## NbC (niobium(IV) carbide) (space group P6_3/mmc), (11-20) surface plane, 4.7-Å-thick slab
r²SCAN results
vacuum work function: 4.01 eV
experiment: NbC (Fm-3m): work function 4.02 eV (298 K)

## Ga3Al2As3Sb2 (space group R3m), (11-20) surface plane, 8.3-Å-thick slab
PBE+D3(BJ) results
CBM depth below vacuum: 3.91 eV

## tetragonal silicon(IV) sulfide (space group I-42d), (110) surface plane, 6.0-Å-thick slab
PBE+D3(BJ) results
theoretical minimum direct band gap: 2.291 eV

## Rh (space group P63/mmc), neutral O interstitial, 36-atom cell
GGA-PBEsol results
D(E) averaged from about 0.4 eV below to about 0.4 eV above E_F: 1.377 states/eV per atom

## dhcp aluminium, (0001) surface plane, 6.9-Å-thick slab
rSCAN results
remark: doubtful
D(E) averaged from about 0.2 eV below to about 0.2 eV above E_F: 0.267 states/eV per atom

## scandium indium nitride Sc2InN3 (space group I4/mmm), (110) surface plane, 9.1-Å-thick slab
LDA results
theoretical minimum direct band gap: 1.106 eV

## magnesium cadmium zinc oxide Mg2CdZnO4 (space group P3m1), (11-20) surface plane, 8.4-Å-thick slab
GGA-PBE results
CBM depth below vacuum: 4.15 eV

## face-centered cubic palladium, (111) surface plane, 13.4-Å-thick slab
PET-OMat-S (machine-learned potential) results
surface energy: 1.27 J m-2
experiment: Pd (fcc, Fm-3m): mean surface energy 2.1 J/m²

## AlIn3Sb4 (space group Pm-3m)
RPBE results
remark: doubtful: it includes the strain energy of another functional's geometry
formation energy referenced to the Fm-3m phases of InSb and AlSb: 29.06 meV/atom

## thortveitite-type indium pyrosilicate
GGA-PBEsol results
cell volume per atom: 12.1 Å³ per atom
experiment: volume 11.89 Å³/atom (300 K, diffraction)

## sulvanite-type copper tantalum sulfide
HSEsol results
theoretical electronic band gap: 2.89 eV
experiment: optical gap 2.7 eV (at an unstated temperature, by optical absorption)

## MoN (molybdenum mononitride) (space group P6_3/mmc)
LDA results
D(E) averaged from about 0.4 eV below to about 0.4 eV above E_F: 0.450 states/eV per atom

## Si5C (space group I-4m2), (100) surface, 7.1 Å film, hydrogen-capped
PBE+D3 results
theoretical electronic band gap: 0.19 eV

## Ru (ruthenium metal) (space group Fm-3m), (111) surface plane, 6.5-Å-thick slab
GGA-PBE results
remark: doubtful: it includes the strain energy of another functional's geometry
surface energy: 2.25 J m-2

## Sn2SiGeO8 (space group Immm)
rVV10 results
K_0: 202 GPa

## molybdenum silicide MoSi (space group P2_13), (001) surface plane, 9.8-Å-thick slab
GGA-PBEsol results
D(E) averaged from about 0.2 eV below to about 0.2 eV above E_F: 0.726 states/eV per atom